First-principles data

With DFT (PBEsol), we obtain for FeHfNi$_6$ (No. 123) (+1% [001] uniaxial strain) an a-axis lattice constant of 5.080 angstrom, a c of 3.588 angstrom, a D$_{calc}$ of 10.52 g/cm3, a mean NN distance of 2.479 angstrom, a shortest Hf–neighbor distance in the first coordination shell of 2.540 angstrom and a maximum distance from Hf to its first-shell neighbors of 2.593 angstrom.
With HSE06 hybrid DFT, we obtain for GaMgN$_3$Si (No. 9) (+1% equibiaxial strain in (001)) an a-axis lattice constant of 9.594 angstrom, a cell parameter along the b axis of 5.546 angstrom, a c of 4.949 angstrom, a D$_{calc}$ of 4.140 g/cm3, a mean NN distance of 1.829 angstrom and a shortest Si–neighbor distance in the first coordination shell of 1.722 angstrom.
In the lab, unstrained Nb2O5 (phase not stated) shows a density of 4.568 g/cm³ (single crystal, specific gravity, crystals from hydrosulphate fusion). With r2SCAN meta-GGA, we obtain for Nb$_2$O$_5$ (No. 51) (+1% equibiaxial strain in (001)) an a-axis lattice constant of 7.439 angstrom, a cell parameter along the b axis of 3.877 angstrom, a c of 6.147 angstrom, a D$_{calc}$ of 4.980 g/cm3, a mean NN distance of 1.939 angstrom and a shortest O–neighbor distance in the first coordination shell of 1.912 angstrom.
With r2SCAN meta-GGA, we obtain for ordered Hf$_{2.5}$Ti$_{1.5}$Mo$_3$ (No. 6) an a-axis lattice constant of 7.405 angstrom, a cell parameter along the b axis of 4.537 angstrom, a c of 7.935 angstrom, a D$_{calc}$ of 10.74 g/cm3, a mean NN distance of 2.765 angstrom and a conventional unit-cell parameter β of 110.9 deg.
When unstrained Nb3Si (Pm-3n) is measured, a = 5.091 Å (X-ray diffraction). When unstrained Nb3Si (hexagonal) is measured, the density is 7.8 g/cm³. With r2SCAN meta-GGA, we obtain for A15 Nb$_3$Si (-1.2% equibiaxial strain in (111)) an a-axis lattice constant of 5.075 angstrom, a D$_{calc}$ of 7.798 g/cm3, a mean NN distance of 2.610 angstrom, a shortest Nb–neighbor distance in the first coordination shell of 2.538 angstrom, a maximum distance from Nb to its first-shell neighbors of 3.157 angstrom and a strain component in the direction normal to (111) of 1.204 %.
Measurements on Al4CO4 (Cmc21) find a = 5.76, b = 8.537, c = 9.121 Å (diffraction, on the paper's own axes). Calculations on Al$_4$CO$_4$ (No. 36) with r2SCAN meta-GGA yield an a-axis lattice constant of 5.735 angstrom, a cell parameter along the b axis of 8.533 angstrom, a c of 9.090 angstrom, a D$_{calc}$ of 2.746 g/cm3, a mean NN distance of 1.799 angstrom and a shortest C–neighbor distance in the first coordination shell of 1.896 angstrom.
With r2SCAN meta-GGA, we obtain for Pb3ZnSe4 (P-43m) an a-axis lattice constant of 6.539 angstrom, a D$_{calc}$ of 5.956 g/cm3 and a mean NN distance of 2.670 angstrom.
Calculations on AlLuPd (No. 62) (-1.5% [001] uniaxial strain) with r2SCAN meta-GGA yield an a-axis lattice constant of 6.788 angstrom, a cell parameter along the b axis of 4.393 angstrom, a c of 7.556 angstrom, a D$_{calc}$ of 9.091 g/cm3, a mean NN distance of 2.641 angstrom and a shortest Pd–neighbor distance in the first coordination shell of 2.565 angstrom.